Simulation summary

Calculations on Mo<sub>3</sub>Nb<sub>2</sub>S<sub>8</sub>Cl<sub>2</sub> (space group R3m, #160) with HSE06+D3 yield a computed band gap of 0.71 eV.
Calculations on Pb<sub>2</sub>Sb<sub>3</sub>O<sub>9</sub>Cl (space group R-3, #148) with HSE06+D3 yield a computed least direct gap of 3.99 eV, a computed band gap with spin-orbit coupling of 3.43 eV, a density of 6.52 g/cm³ and an energy above competing phases of 21 meV/atom.
With r²SCAN+U, we obtain for V<sub>2</sub>AlO<sub>4</sub> (space group Pmma, #51) a volume of 10.4 Å³/atom. When V2AlO4 (Fd-3m) is measured, the volume is 9.82 Å³/atom (diffraction).
With HSE06 hybrid DFT, we obtain for Al<sub>5</sub>AgS<sub>8</sub> (space group P4<sub>3</sub>32, #212) a volume of 18.4 Å³/atom.
With r²SCAN+rVV10, we obtain for NaAlSnP2 (space group R3m) a volume of 23.4 Å³/atom.
Calculations on ScNdCs<sub>2</sub>S<sub>4</sub> (space group P2/c, #13) with r²SCAN+rVV10 yield a shear modulus of 28 GPa and a Young's modulus of 70 GPa.
Calculations on LiClF<sub>4</sub> (space group I-4, #82) with r2SCAN meta-GGA yield a computed band gap of 4.03 eV.
Calculations on a (031) slab of RuTm<sub>3</sub> (space group Pnma, #62) with r2SCAN meta-GGA yield a work function of 3.18 eV.
Calculations on Be<sub>2</sub>HgTe<sub>3</sub> (space group Cc, #9) with DD-r²SCANH with spin-orbit coupling yield a computed band gap of 1.94 eV.
Calculations on Ag<sub>2</sub>Pt (space group Immm, #71) with r2SCAN meta-GGA yield an energy of formation of -0.01 eV/atom.
Calculations on Rb2TlPt3Ir3B7N7Te12 (space group P3) with a fit to the RPA's screening (on r²SCAN's bands) yield an inverse range of the screening of 1.17 Å⁻¹.
With r2SCAN meta-GGA, we obtain for CdAl2GeAs4 (space group P-42m) a bulk modulus of 68 GPa.
With G0W0 from r²SCAN, we obtain for RbAu (space group F-43m) a computed band gap by G0W0 of 5.23 eV.
With r2SCAN meta-GGA, we obtain for niobium monocarbide (space group P-6m2, #187) (no spin) a volume of 11.6 Å³/atom. Experimentally, NbC (Fm-3m) has a volume of 11.16 Å³/atom (diffraction).
With the study of a defect in DD-RSH-CAM (with r²SCAN+rVV10's lattice and size correction), we obtain for Se vacancy in Mg2CdZn2Se5 (space group Imm2) a defect's acceptor level by DD-RSH-CAM, above the valence-band top of 3.15 eV, a defect's deepest level by DD-RSH-CAM, from the nearer band edge of 1.56 eV and an anion vacancy's donor level below the conduction-band bottom, by DD-RSH-CAM of 1.56 eV.
With r2SCAN meta-GGA, we obtain for Mo<sub>4</sub>Cs<sub>5</sub>AsO<sub>16</sub> (space group P-1, #2) a shear modulus of 8 GPa and a Young's modulus of 22 GPa.
With r2SCAN meta-GGA, we obtain for Pt<sub>2</sub>Co<sub>3</sub>La (space group P6/mmm, #191) (remark: the magnetic order is undecided) a net moment of 0.96 μB/atom.
Calculations on Co3GeSi5 (space group P-3m1) with r2SCAN meta-GGA yield a volume of 12.8 Å³/atom.
Calculations on CaSrNCl (space group P2<sub>1</sub>/m, #11) with r²SCAN+rVV10 yield an energy of formation of -1.81 eV/atom.
Calculations on CoGeAs (space group P21/c) with r2SCAN meta-GGA yield a computed band gap of 0.00 eV.
Calculations on titania (space group Pbcn, #60) with r2SCAN meta-GGA (remark: or more) yield a hole mass in the heaviest direction of 50 mₑ. In the lab, TiO2 (anatase, I41/amd) shows a hole mass of 0.8 m_e.
With rev-vdW-DF2, we obtain for 1T'-TaTe2 (space group C2/m) an energy of formation of -0.35 eV/atom.
With r²SCAN+rVV10, we obtain for Cs2MgSnSe2S2 (space group P-421m) a volume of 30.9 Å³/atom.
Calculations on ZrTe2 (space group Pnma) with HSE06 hybrid DFT yield a computed band gap of 0.57 eV.
With DFT-LDA, we obtain for VTiB<sub>2</sub>C (space group R-3m, #166) a volume of 8.3 Å³/atom.
With r²SCAN+rVV10, we obtain for a (0001) slab of GeAsS<sub>3</sub>Cl (space group P-3, #147) a semilocal ionisation energy of 6.44 eV and a semilocal electron affinity of 3.75 eV.
Calculations on ZnY<sub>2</sub>F<sub>8</sub> (space group I-4, #82) with r2SCAN meta-GGA yield a volume of 14.0 Å³/atom.
Calculations on the (110) surface of Sr3Nb2O7 (space group I4/mmm) with r2SCAN meta-GGA yield a work function of 2.55 eV.
Calculations on FePSe (space group P2<sub>1</sub>/c, #14) with r2SCAN meta-GGA yield a density of 6.36 g/cm³, an energy above competing phases of 126 meV/atom and a cohesive energy of 3.79 eV/atom. As measured, FePSe (P21/c) has a density of 6.2 g/cm³ (arsenopyrite type, 298 K, X-ray density).
With r2SCAN meta-GGA, we obtain for oxygen dissolved at low concentration in Nb<sub>7</sub>C<sub>6</sub> (space group R-3m, #166) a heat of solution of O on C's site of -3.18 eV, a heat of solution of O on C's site at saturation of 0.37 eV and a change of volume by one atom of O on C's site of 1.4 Å³.
Calculations on gallium(III) nitride (space group R-3, #148) with HSE06 hybrid DFT yield an energy of formation of -0.35 eV/atom. Measurements on GaN (P63mc) find a formation enthalpy of -37.7 kcal/mol (standard heat of formation extracted from N2 equilibrium pressure curve, equilibrium N2 pressure).
Calculations on tin(IV) selenide (space group C2/m, #12) with r²SCAN+rVV10 yield an energy of formation of -0.35 eV/atom. As measured, SnSe2 (P-3m1) has a formation enthalpy of -0.43 eV/atom (298 K, thermochemical tables).